Calculated properties

Q: What does DFT-PBEsol give for CoAuAgPb (space group R-3m, No. 166) (at 5 GPa)?
A: The density of states within about 0.2 eV of the Fermi energy is 0.962 states/eV per atom, the spin polarisation near the Fermi level is -67.40 % and the highest spin magnetic moment among all atomic sites is 1.388 Bohr magnetons.

Experiment gives MgAg3 (Pm-3m) a volume of 17.34 Å³/atom (diffraction).
Q: What does EAM (force field) give for L12 MgAg₃?
A: The volume is 18 Å^3/atom.

Q: What does PET-OMAD-S (machine-learned potential) give for AgO (space group P4₂/mmc, No. 131) (remark: without LO-TO splitting)?
A: The highest optical phonon frequency at Γ is 484 cm-1.

Q: What does LDA+SOC give for Sn₂S₃Se (space group Cm, No. 8) (Cm order) (remark: doubtful: it includes the strain energy of another functional's geometry)?
A: The energy relative to the ordered P2/m structure is 0.149 meV atom⁻¹.

Q: What does DFT-PBE give for Ga₄AsSb₂P (space group Pm, No. 6)?
A: The VRH shear modulus G is 33.26 GPa, the aggregate Young's modulus Y (VRH) is 82.55 GPa, the νH is 0.241, the calculated Vickers hardness (empirical relation) is 5.022 GPa, the longitudinal sound speed in the polycrystalline material is 4.415 km/s and the vt (polycrystal) is 2.579 km/s.

Task: estimate the rev-vdW-DF2 result for Mo₂SeTe₃ (space group Imm2, No. 44).
Answer: hole effective mass (harmonic mean over directions) 1.446 m_0

Task: estimate the DFT-PBE result for HgB2TiO6 (space group R-3) (-0.75% biaxial strain in the (0001) plane).
Answer: strain energy 1.026 meV atom⁻¹ and ⟨σ∥⟩ (tension positive) -2.012 GPa

Q: What does revPBE give for Ru₃Zr₂N₅ (space group R-3m, No. 166)?
A: The density of states within about 0.2 eV of the Fermi energy is 0.377 states/eV per atom.

Q: What does DFT-r2SCAN give for Ga₂TeS (space group R-3m, No. 166) (remark: doubtful: it includes the strain energy of another functional's geometry)?
A: The formation energy from the elements is -0.3 eV/atom.

Q: What does DFT-PBE give for BaZrO3 (space group Pm-3m) (on the lattice of BaMoO3)?
A: The incompressibility is 245 GPa.

Q: What does DFT-r2SCAN give for MoP₂ (space group Cmc2₁, No. 36) (+4.5% shear strain between [100] and [010])?
A: The density of states within about 0.2 eV of the Fermi energy is 0.160 states/eV per atom, the strain energy is 11.76 meV atom⁻¹ and the shearing stress is 5.661 GPa.

Task: estimate the PET-OMat-S (machine-learned potential) result for LaFe₂BiO₆ (space group R32, No. 155).
Answer: volume 12 Å^3/atom